Calculations on the (110) facet of zinc-blende SiSn (H-passivated thin film, t = 10.7 Å) with DFT-PBEsol yield a VBM depth below vacuum of 4.53 eV. Calculations on the (110) facet of Ni3In2Bi2 in C2/m (d_slab = 7.9 Å) with DFT-PBE yield an electron work function of 4.12 eV. Calculations on a neutral N vacancy in Hf3N4 in Fd-3m (28-atom cell) with DFT-PBEsol yield an average outward displacement of the defect's nearest neighbors of 0.065 Å and a largest displacement of a host atom of 0.100 Å. Calculations on an isolated sheet of BiSbSe2Te in R3m (3-layer stack) with hybrid DFT (HSE06) (remark: doubtful: the run may have ended in a false, metastable or unconverged electronic or spin state) yield a VBM depth below vacuum of 5.47 eV. With revPBE, we obtain for a slab cut parallel to the (100) plane of HfO2 (around 7 Å in thickness) a VBM depth below vacuum of 5.71 eV. With DFT-PBEsol, we obtain for the (001) surface of PdP2 in C2/c (7.5 Å film) an E_surf of 1.64 J m⁻². Calculations on Fe2MoNi2 in C2/m with PET-OMat-S (machine-learned potential) yield an enthalpy of formation of 0.07 eV per atom. Calculations on ZnCd3Se2S2 in Pm with Stillinger-Weber (force field) yield an atomic volume of 24.9 A^3/atom. With rev-vdW-DF2, we obtain for Se5S4 in P1 (remark: doubtful) a direction-averaged hole mass m_h (harmonic mean) of 0.387 m₀. Experiment gives SnSe2 (P-3m1) an electron affinity of 5.18 eV (n-type). With DFT (LDA), we obtain for an isolated sheet of CdI2-type SnSe2 (5-layer stack) an EA of 5.64 eV. Calculations on YSc3In2N6 in C2/m with DFT (LDA) (remark: doubtful: it includes the strain energy of another functional's geometry) yield an enthalpy of formation of -1.44 eV per atom. Calculations on Ru3IrO8 in C2/m with PBE+rVV10L yield a DOS near E_F (about ±0.4 eV) of 0.549 states/eV per atom. Experimentally, Pt2Si3 (P63/mmc) has a = 3.841, c = 11.924 Å (film, X-ray diffraction). With DFT-PBE, we obtain for Pt2Si3 in P63/mmc a lattice parameter a of 3.940 Å, a c-axis lattice parameter of 12.10 Å, a density ρ of 9.685 g/cc, an average nearest-neighbour interatomic distance of 2.478 Å and a shortest interatomic distance of 2.433 Å. With DFT-PBE, we obtain for the (110) surface of Heusler FeCo2In in Fm-3m (6.2 Å film) (remark: doubtful: it includes the strain energy of another functional's geometry) an E_surf of 1.94 J m⁻². With PBE+rVV10L, we obtain for a neutral I interstitial in Y2GeI2 in R-3m (35-atom cell, from the pure elements) (remark: doubtful: it includes the strain energy of another functional's geometry) a defect formation enthalpy ΔH_f of 1.87 eV. Calculations on an isolated sheet of MgPbO2 in P4mm (1 monolayer) with r2SCAN+rVV10 yield an energy of cleavage of 0.26 J m⁻². With MACE-MPA-0+D3(BJ) (machine-learned potential), we obtain for InAlGa2O6 in R3 an atomic volume of 10.2 A^3/atom. With DFT-PBEsol, we obtain for a neutral F vacancy (site 3 of 3) in CuSnF6 in P-1 (32-atom cell) an average outward displacement of the defect's nearest neighbors of 0.051 Å and a largest displacement of a host atom of 0.612 Å. With DFT-PBEsol, we obtain for a neutral Rb vacancy (VRb) (20-fold site) in Rb2Hf2O5 in P4/mmm (supercell size: 36 atoms) (remark: doubtful: the moment doesn't fit the electron count, so bands are partly filled on this k-mesh) a total spin moment per cell of 0.557 μ_B and a maximum site-projected spin moment of 0.035 μ_B. With DFT (r2SCAN), we obtain for S incorporated on the N sublattice (S_N) (next to 3 V and 3 Zr) in ZrV2CN2 in P3m1 (12.5% S substitution) a DOS near E_F (about ±0.4 eV) of 0.439 states/eV per atom. Calculations on the (001) facet of rock-salt ZrC in Fm-3m (d_slab = 18.8 Å) with DFT-PBE yield an average nearest-neighbour interatomic distance of 2.312 Å, a slab thickness d between the centres of the outermost atoms of 16.45 Å and a shortest interatomic distance of 2.239 Å. Calculations on HfNi2Si2 in I4/mmm (biaxially strained by -1.6% in the (001) plane) with rSCAN yield a DOS near E_F (about ±0.4 eV) of 0.525 states/eV per atom. With PET-OMAD-S (machine-learned potential), we obtain for the neutral H interstitial (H_i) in Ta2O5 in Cmmm (Ta-rich limit, 28-atom supercell) a defect formation enthalpy ΔH_f of -0.44 eV. With DFT (r2SCAN), we obtain for the (110) facet of LaSO in Cmce (d_slab = 10.9 Å) a VBM depth below vacuum of 3.81 eV. With hybrid DFT (HSE06), we obtain for an isolated sheet of GeSb2Se4 in R3m (1 monolayer) (remark: doubtful) a VBM depth below vacuum of 4.99 eV. With DFT (LDA), we obtain for a neutral Ge vacancy in GeSi3C3Sn in P3m1 (32-atom cell) a DOS near E_F (about ±0.4 eV) of 0.108 states/eV per atom. With DFT (r2SCAN), we obtain for the (100) facet of D0a Cu3Al (d_slab = 4.2 Å) an E_surf of 1.46 J m⁻². With DFT-PBE, we obtain for the (100) facet of beta-Ga2O3 in C2/m (d_slab = 11.9 Å) a VBM depth below vacuum of 7.13 eV. With DFT-PBE, we obtain for MoWHO5 in Imm2 (long dopant–dopant distance) (remark: doubtful) a total spin moment per cell of 0.311 μ_B, a maximum site-projected spin moment of 0.055 μ_B and a defect–defect interaction energy (negative if attractive) of 0.076 eV. Calculations on a neutral N vacancy (next to 4 Ga) in Ga3AlN4 in Amm2 (32-atom cell) with DFT-PBEsol yield an average outward displacement of the defect's nearest neighbors of -0.074 Å and a largest displacement of a host atom of 0.088 Å. With r2SCAN+D3(BJ), we obtain for a neutral Se vacancy (2-fold site) in orthorhombic Sb2Se3 in Pnma (40-atom cell, Sb-rich) a defect formation enthalpy ΔH_f of 1.39 eV. Calculations on 1T-TiSe2 with r2SCAN+D3(BJ) yield a DOS near E_F (about ±0.4 eV) of 0.282 states/eV per atom.